Simulation summary

Task: estimate the DFT (r2SCAN) result for trigonal As1 Ca1 Cu2 Sb1 in P3m1 (remark: without LO-TO splitting).
Answer: highest phonon wavenumber at q = 0 (without LO–TO splitting) 253 cm⁻¹

Q: What does SevenNet-0 (machine-learned potential) give for orthorhombic Eu4 Ge4 Mg1 Zn3 in Imm2 (remark: without LO-TO splitting)?
A: The highest phonon wavenumber at q = 0 (without LO–TO splitting) is 261 cm⁻¹.

Q: What does GFN1-xTB (tight binding) give for cubic Pb3 Se4 Zn1 in P-43m (remark: without LO-TO splitting)?
A: The highest phonon wavenumber at q = 0 (without LO–TO splitting) is 158 cm⁻¹.

Q: What does MACE-MPA-0 (machine-learned potential) give for hexagonal Al1 Co1 Sc3 in P6_3/mmc (remark: without LO-TO splitting)?
A: The highest phonon wavenumber at q = 0 (without LO–TO splitting) is 275 cm⁻¹.

Q: What does GFN1-xTB (tight binding) give for rhombohedral Ag6 Si1 in R-3m (remark: without LO-TO splitting)?
A: The highest phonon wavenumber at q = 0 (without LO–TO splitting) is 172 cm⁻¹.

Q: What does PET-OMat-S (machine-learned potential) give for orthorhombic Ni5 Si1 in Cmmm (remark: without LO-TO splitting)?
A: The highest phonon wavenumber at q = 0 (without LO–TO splitting) is 319 cm⁻¹.

Q: What does rVV10 give for monoclinic Ni1 Se6 Ta2 in C2/m (remark: without LO-TO splitting)?
A: The highest phonon wavenumber at q = 0 (without LO–TO splitting) is 283 cm⁻¹.

Task: estimate the PET-OMat-S (machine-learned potential) result for orthorhombic C1 Ga1 Hf3 in Cmcm (remark: without LO-TO splitting).
Answer: highest phonon wavenumber at q = 0 (without LO–TO splitting) 573 cm⁻¹

Task: estimate the PET-OMat-S (machine-learned potential) result for monoclinic Cu2 Ti2 V1 Zr3 in C2 (remark: without LO-TO splitting).
Answer: highest phonon wavenumber at q = 0 (without LO–TO splitting) 262 cm⁻¹

Task: estimate the DFT-PBEsol result for rhombohedral La2 Mg1 Se6 Si1 in R-3 (remark: without LO-TO splitting).
Answer: highest phonon wavenumber at q = 0 (without LO–TO splitting) 326 cm⁻¹

Q: What does PET-OMat-S (machine-learned potential) give for monoclinic Co2 Ni3 Pt5 in C2/m (remark: without LO-TO splitting)?
A: The highest phonon wavenumber at q = 0 (without LO–TO splitting) is 230 cm⁻¹.

Q: What does MACE-MPA-0 (machine-learned potential) give for trigonal Cu5 Ni4 Ru3 in P3m1 (remark: without LO-TO splitting)?
A: The highest phonon wavenumber at q = 0 (without LO–TO splitting) is 226 cm⁻¹.

Task: estimate the DFT-PBEsol result for Ba2Cu2MnO2Se2 in I4/mmm (remark: without LO-TO splitting).
Answer: highest phonon wavenumber at q = 0 (without LO–TO splitting) 412 cm⁻¹

Q: What does PET-OMat-S (machine-learned potential) give for La3Ru2Sn3 in C2/m (remark: without LO-TO splitting)?
A: The highest phonon wavenumber at q = 0 (without LO–TO splitting) is 227 cm⁻¹.

Q: What does PET-OMat-S+D3(BJ) (machine-learned potential) give for trigonal I2 S1 Sr2 in P-3m1 (remark: without LO-TO splitting)?
A: The highest phonon wavenumber at q = 0 (without LO–TO splitting) is 214 cm⁻¹.

Q: What does HSE06+D3(BJ) give for triclinic C20H14F4O4 in P-1 (at 1 gigapascals) (remark: without LO-TO splitting)?
A: The highest phonon wavenumber at q = 0 (without LO–TO splitting) is 3280 cm⁻¹.

Task: estimate the DFT (r2SCAN) result for rhombohedral Bi1 Br6 In1 Li2 in R-3 (remark: without LO-TO splitting).
Answer: highest phonon wavenumber at q = 0 (without LO–TO splitting) 242 cm⁻¹

Task: estimate the Stillinger-Weber (force field) result for orthorhombic Hg8 Se1 Te7 in Fmm2 (remark: without LO-TO splitting).
Answer: highest phonon wavenumber at q = 0 (without LO–TO splitting) 198 cm⁻¹

Q: What does MACE-MPA-0 (machine-learned potential) give for monoclinic Hf2 O8 Pb2 Zr1 in C2/m (remark: without LO-TO splitting)?
A: The highest phonon wavenumber at q = 0 (without LO–TO splitting) is 599 cm⁻¹.

Task: estimate the SevenNet-l3i5 (machine-learned potential) result for orthorhombic Mo1 Pt1 Si1 in Cmmm (remark: doubtful: it relaxed to a cell whose proportions differ from the given one's by over 8%; without LO-TO splitting).
Answer: highest phonon wavenumber at q = 0 (without LO–TO splitting) 330 cm⁻¹

Task: estimate the PET-OMat-S (machine-learned potential) result for In2SnGeS4 in P2/m (remark: without LO-TO splitting).
Answer: highest phonon wavenumber at q = 0 (without LO–TO splitting) 212 cm⁻¹

Q: What does hybrid DFT (HSE06) give for V3Rh2Pt in P4/mmm (remark: without LO-TO splitting)?
A: The highest phonon wavenumber at q = 0 (without LO–TO splitting) is 293 cm⁻¹.

Q: What does SevenNet-0 (machine-learned potential) give for Mn5CoIn6 in Immm (remark: without LO-TO splitting)?
A: The highest phonon wavenumber at q = 0 (without LO–TO splitting) is 234 cm⁻¹.

Q: What does DFT-PBEsol give for trigonal Cd1 Hg1 Mg1 S3 in P3m1 (remark: without LO-TO splitting)?
A: The highest phonon wavenumber at q = 0 (without LO–TO splitting) is 346 cm⁻¹.

Q: What does MACE-MPA-0 (machine-learned potential) give for rhombohedral Ni1 O3 V1 in R-3 (remark: without LO-TO splitting)?
A: The highest phonon wavenumber at q = 0 (without LO–TO splitting) is 606 cm⁻¹.

Q: What does PET-OMat-S (machine-learned potential) give for trigonal Co2 Pd1 Si5 Ti1 in P3m1 (remark: without LO-TO splitting)?
A: The highest phonon wavenumber at q = 0 (without LO–TO splitting) is 356 cm⁻¹.

Task: estimate the r2SCAN+D3(BJ) result for phenanthrene (C14H10) (remark: without LO-TO splitting).
Answer: highest phonon wavenumber at q = 0 (without LO–TO splitting) 3213 cm⁻¹
In experiments on C14H10 (P21), the highest zone-centre phonon is 3088 cm⁻¹ (295 K, Raman scattering).

Q: What does EAM (force field) give for cubic Fe5 Ti1 in F-43m (remark: without LO-TO splitting)?
A: The highest phonon wavenumber at q = 0 (without LO–TO splitting) is 461 cm⁻¹.

Q: What does rVV10 give for trigonal Ca6 F6 O2 S1 in P-31m (remark: without LO-TO splitting)?
A: The highest phonon wavenumber at q = 0 (without LO–TO splitting) is 392 cm⁻¹.

Q: What does PET-OMAD-S (machine-learned potential) give for Ga8N4As3Sb in P3m1 (remark: without LO-TO splitting)?
A: The highest phonon wavenumber at q = 0 (without LO–TO splitting) is 602 cm⁻¹.

Q: What does PET-MAD-S 1.6 (machine-learned potential) give for rhombohedral Bi2 Ca1 Cu2 Na2 in R-3m (remark: without LO-TO splitting)?
A: The highest phonon wavenumber at q = 0 (without LO–TO splitting) is 189 cm⁻¹.

Q: What does PET-MAD-S 1.6 (machine-learned potential) give for tetragonal Be1 Cu2 F4 in I-42m (remark: without LO-TO splitting)?
A: The highest phonon wavenumber at q = 0 (without LO–TO splitting) is 796 cm⁻¹.